Calculated properties

* ordered Ba5Mg0.5Cd0.5 (I4/mmm, No. 139): DFT-r2SCAN volume 57.7 Å³/atom
* strontium gallium tantalate (C2/m, No. 12): DFT-r2SCAN volume 12.3 Å³/atom; vs experiment: Sr2GaTaO6 (I4/m): volume 12.27 Å³/atom (298 K, diffraction)
* ordered W0.5Mo0.5Ge2 (Cmmm, No. 65): DFT (LDA) volume 14.7 Å³/atom
* Ni3Ba (R-3m, No. 166), -1% strain applied along the [0001] axis: DFT-r2SCAN volume 19.0 Å³/atom